First-principles data

formula, space group, experimental value, theory, remark, highest zone-center phonon [cm-1]
Pt₂GeSi, P4mm, -, GGA-PBEsol, without LO-TO splitting, 338
t-hafnium dioxide, -, HfO2 (P21/c): highest zone-centre phonon = 773 cm⁻¹ (Raman scattering), GGA-PBE, without LO-TO splitting, 651
Ba2TiO4, I4/mmm, -, GGA-PBEsol, without LO-TO splitting, 510
Pb₆CdSe₂Te₅, R3m, -, MACE-MPA-0 (machine-learned potential), without LO-TO splitting, 135